Calculated properties

Hf2 Si1 [#140] was studied in GGA-PBE, where its formation enthalpy equals -0.8 eV per atom. Experimentally, it has a formation enthalpy of -190 kJ/mol, or -0.65 eV/atom (298 K).

Within GGA-PBE, Ag is found to have a Θ<sub>D</sub> (elastic) of 213.4 K. In experiments on it, the Debye temperature is 225 K (fcc).

Al1 Cu1 Ni1 [#156] was studied in DFT-LDA, where its B<sub>0</sub> equals 168 GPa.

Within PET-OMat-S+D3(BJ) (machine-learned potential), AlBNP [P3m1] (at 8 GPa) is found to have an atomic volume of 11 Å^3/atom.

Within r²SCAN+D3(BJ), Cd3 Mg1 S4 [#115] is found to have a m<sub>e</sub>* of 0.20 mₑ.

Within PET-OMAD-S (machine-learned potential), In2 Zn3 [#166] (remark: without LO-TO splitting) is found to have a maximum zone-center phonon frequency (no LO-TO splitting) of 203 cm⁻¹.

Within rev-vdW-DF2, defect chalcopyrite ZnAl<sub>2</sub>Se<sub>4</sub> is found to have a formation enthalpy of -0.8 eV per atom.

Within GGA-PBEsol, SbAl2P2As [P3m1] is found to have a mass density of 3.606 g cm⁻³, a nearest-neighbor distance averaged over all atoms of 2.440 Å, a lattice parameter a of 3.893 Å, a lattice constant c of 10.97 Å and a mean Sb-site bond distance (CN = 4) of 2.805 Å.

antifluorite Na<sub>2</sub>Te was studied in r²SCAN, where its atomic volume equals 32 Å^3/atom. Experiment gives Na2Te (Fm-3m) a volume of 32.42 Å³/atom (diffraction).

Within GGA-PBEsol, AlB2-type TaB<sub>2</sub> is found to have a lattice parameter a of 3.085 Å, a lattice constant c of 3.294 Å, a mass density of 12.39 g cm⁻³, a nearest-neighbor distance averaged over all atoms of 1.996 Å and an average distance from Ta to its 12 nearest neighbors of 2.426 Å. Experiment gives it a = 3.087, c = 3.247 Å (AlB2-type hexagonal, ceramic, X-ray diffraction) and a density of 12.58 g/cm³.

Heusler ZrNi<sub>2</sub>Ga was studied in PET-OMAD-S (machine-learned potential), where its B<sub>0</sub> equals 154 GPa.

Within r²SCAN, As1 B2 Sb1 [#160] (uniaxial ε_[0001] = +3%, ε<sub>⊥</sub> = 0) is found to have a m<sub>e</sub>* of 0.30 mₑ.

zinc-blende ZnS [F-43m] (+1.5% uniaxial strain along [001]) was studied in GW (G0W0@PBE), where its calculated E<sub>g</sub> (direct) equals 3.319 eV. Experimentally, unstrained ZnS (β, F-43m) has a band gap of 3.54 eV (300 K).

Within HSE06@PBE, c-BN (-0.5% biaxial strain parallel to (111)) is found to have a calculated E<sub>g</sub> (direct) of 10.54 eV. Experimentally, BN (hexagonal (layered), P63/mmc) has a smallest direct gap of 6.42 eV (film, 300 K, photocurrent excitation spectroscopy).

L12 NbRh<sub>3</sub> was studied in PET-OMAD-S (machine-learned potential), where its B<sub>0</sub> equals 249 GPa.

rock-salt MgSe [Fm-3m] was studied in GW (G0W0@PBEsol), where its calculated electronic band gap equals 2.9 eV. As measured, MgSe (zinc blende, F-43m) has a band gap of 4.05 eV (300 K).

Within GGA-PBEsol, hcp Sc [#194] is found to have a density of electronic states g(E) within roughly 0.2 eV on either side of the Fermi level of 1.912 states/eV per atom, a mean Fermi speed of 2.475 10⁵ m/s, a direction-averaged ω<sub>p</sub> of 3.946 eV, an intraband plasma frequency ω<sub>p</sub> (E ∥ ab) of 3.220 eV, an intraband plasma frequency ω<sub>p</sub> (E ∥ c) of 5.098 eV and a direction-averaged ρλ of 8.700 10⁻¹⁶ Ω m².

Within PET-MAD-S 1.6 (machine-learned potential), L12 ScAl3 [Pm-3m] is found to have an atomic volume of 17 Å^3/atom.

fluorite-type PtGa<sub>2</sub> (using the AuGa<sub>2</sub> cell parameters) was studied in GGA-PBEsol, where its nearest-neighbor distance averaged over all atoms equals 2.635 Å and its mean Pt-site bond distance (CN = 8) equals 2.635 Å.

hexagonal WC [#187] (uniaxially strained by +2.4% along [0001]) was studied in r²SCAN, where its density of electronic states g(E) within roughly 0.2 eV on either side of the Fermi level equals 0.116 states/eV per atom, its energy difference ΔE with respect to the unstrained lattice equals 16.66 meV atom⁻¹ and its uniaxial stress (tension positive) equals 21.11 GPa.

F1 H1 Na2 [#123] was studied in GGA-PBEsol, where its mass density equals 2.118 g cm⁻³, its nearest-neighbor distance averaged over all atoms equals 2.343 Å, its average distance from F to its 6 nearest neighbors equals 2.347 Å and its average distance from H to its 6 nearest neighbors equals 2.347 Å.

Al2 As1 In1 P2 [#119] was studied in GFN1-xTB (tight binding) (remark: without LO-TO splitting), where its maximum zone-center phonon frequency (no LO-TO splitting) equals 389 cm⁻¹.

Within MACE-MPA-0 (machine-learned potential), Co2 Cu1 Nb1 [#123] is found to have a G<sub>VRH</sub> of 60.50 GPa, a Hill-averaged Young's modulus of 166.5 GPa, an elastic stiffness constant C<sub>11</sub> of 264.5 GPa, an elastic stiffness constant C<sub>12</sub> of 243.2 GPa, an elastic stiffness constant C<sub>13</sub> of 168.5 GPa and an elastic stiffness constant C<sub>33</sub> of 322.4 GPa.

CaC2-type BaO<sub>2</sub> (+1.2% biaxial strain parallel to (001)) was studied in vdW-DF2, where its calculated E<sub>g</sub> (direct) equals 2.739 eV.

B2 N1 P1 [#8] was studied in GGA-PBE (remark: doubtful), where its m<sub>e</sub>* equals 0.43 mₑ.

AlB2-type YB<sub>2</sub> [#191] (under an applied pressure of 8 GPa) was studied in GGA-PBEsol, where its Θ<sub>D</sub> (elastic) equals 835.5 K.

F1 Sb1 Sr1 Zn1 [#129] was studied in PET-OMAD-S (machine-learned potential), where its atomic volume equals 21 Å^3/atom.

hcp Cd (uniaxially strained by +1.6% along [0001]) was studied in PET-OMat-S (machine-learned potential), where its atomic volume equals 23 Å^3/atom. Experiment gives unstrained Cd (P63/mmc) a volume of 21.59 Å³/atom (diffraction).

TlBiS2 [R-3m] was studied in GW (G0W0@PBE), where its calculated electronic band gap equals 0.5 eV. Experiment gives it a band gap of 0.4 eV.

Y4BiAs3 [Pm-3m] was studied in GGA-PBEsol, where its mass density equals 6.436 g cm⁻³, its nearest-neighbor distance averaged over all atoms equals 2.942 Å, its lattice parameter a equals 5.884 Å, its average distance from As to its 6 nearest neighbors equals 2.942 Å and its average distance from Bi to its 6 nearest neighbors equals 2.942 Å.

D022 VAl<sub>3</sub> (under an applied pressure of 3 GPa) was studied in r²SCAN (remark: doubtful), where its density of electronic states g(E) within roughly 0.2 eV on either side of the Fermi level equals 0.153 states/eV per atom.

HgZnS2 [R3m] was studied in GGA-PBEsol, where its G<sub>VRH</sub> equals 22.35 GPa, its Hill-averaged Young's modulus equals 60.31 GPa, its elastic stiffness constant C<sub>11</sub> equals 96.61 GPa, its elastic stiffness constant C<sub>12</sub> equals 47.22 GPa and its elastic stiffness constant C<sub>13</sub> equals 48.42 GPa.